Computed values

With HSE06@PBE, we obtain for Bi4Sb2Te9 (C2/m, #12) a theoretical smallest direct gap of 0.391 eV.
Calculations on a freestanding sheet of rucklidgeite (PbBi2Te4) (2 layers) with vdW-DF-cx yield a theoretical smallest direct gap of 0.668 eV.
With HSE06@PBE, we obtain for the (010) surface of SnGeS2 (Cm) (3.9 Å film) a theoretical smallest direct gap of 1.965 eV.
Calculations on the (10-10) surface of wurtzite GaP (P63mc) (13.4 Å film) with PBE+D3(BJ) yield a theoretical smallest direct gap of 1.581 eV. Experimentally, GaP (wurtzite, P63mc) has a band gap of 2.13 eV (nanostructure, 4 K).
With WC, we obtain for the (11-20) face of CsK3Cl4 (R-3m, #166) (11.6 Å film) a theoretical smallest direct gap of 4.582 eV.
Calculations on a freestanding sheet of InS (P6_3/mmc, #194) (3 layers) with PBE+D3 yield a theoretical smallest direct gap of 1.155 eV. As measured, bulk InS (Pnnm) has a smallest direct gap of 2.45 eV (single crystal, 290 K, electroreflectance).
Calculations on NaLiCl2 (P4/mmm, #123) with PBEsol yield a theoretical smallest direct gap of 5.473 eV.
With PBEsol+D3(BJ), we obtain for the (11-20) face of AuInSeTe (R3m, #160) (9.1 Å film) a theoretical smallest direct gap of 0.784 eV.
Calculations on the (0001) face of SnO2 (P3_121, #152) (10.4 Å film) with r²SCAN yield a theoretical smallest direct gap of 2.215 eV. In the lab, bulk SnO2 (rutile, P42/mnm) shows a band gap of 3.8 eV (powder, UV-vis-NIR diffuse reflectance).
Calculations on a freestanding sheet of PbGeO2 (Pc, #7) (1 layer) with HSE06@PBE yield a theoretical smallest direct gap of 3.771 eV.
With HSE06@PBE, we obtain for the (11-20) face of CdZnSeTe (R3m, #160) (6.6 Å film) a theoretical smallest direct gap of 2.279 eV.
With PBEsol, we obtain for a (0001) film of Al2O3 (about 13 Å thick, with In for the outermost Al) a theoretical smallest direct gap of 2.042 eV.
With HSEsol, we obtain for the (0001) face of Mg2Pt3O8 (R-3m, #166) (14.5 Å film) a theoretical smallest direct gap of 2.992 eV.
Calculations on the (11-20) face of InAlO3 (R3m, #160) (11.4 Å film) with HSE06@PBE yield a theoretical smallest direct gap of 3.261 eV.
With LDA, we obtain for YLuCl6 (C2, #5) a theoretical smallest direct gap of 4.521 eV.
With LDA, we obtain for the (1 1 0) face of Hg2SeTe (Pmc2_1, #26) (7.8 Å film) a theoretical smallest direct gap of 0.549 eV.
Calculations on wurtzite BP with LDA yield a theoretical smallest direct gap of 2.721 eV. Experiment gives BP (F-43m) a smallest direct gap of 4.25 eV (film, photo- and electroreflectance).
With HSE06@PBE, we obtain for the (1 0 0) face of Zn3SeTe2 (Imm2, #44) (8.4 Å film) a theoretical smallest direct gap of 2.762 eV.
Calculations on the (001) surface of PbWS4 (I41/a) (7.8 Å film) with PBEsol yield a theoretical smallest direct gap of 0.932 eV.
Calculations on the (110) surface of antifluorite Li2S (Fm-3m) (10.1 Å film) with HSE06@PBE yield a theoretical smallest direct gap of 4.396 eV.
With PBEsol+D3(BJ), we obtain for a freestanding sheet of CdI2-type SnSe2 (4 layers) a theoretical smallest direct gap of 0.812 eV. When bulk SnSe2 (CdI2 type (C6), P-3m1) is measured, the smallest direct gap is 1.62 eV (direct transition, optical absorption).
Calculations on the (11-20) face of AlBNP (P3m1, #156) (6.3 Å film) with MS2 yield a theoretical smallest direct gap of 2.287 eV.
With r²SCAN, we obtain for BN (Fmm2, #42) a theoretical smallest direct gap of 5.173 eV. Experiment gives BN (hexagonal (layered), P63/mmc) a smallest direct gap of 6.42 eV (film, 300 K, photocurrent excitation spectroscopy).
Calculations on a freestanding sheet of alpha-GeS (1 layer) with HSE03 yield a theoretical smallest direct gap of 2.260 eV. As measured, bulk GeS (Pnma) has a smallest direct gap of 1.7 eV (single crystal, 20 K, photoreflectance).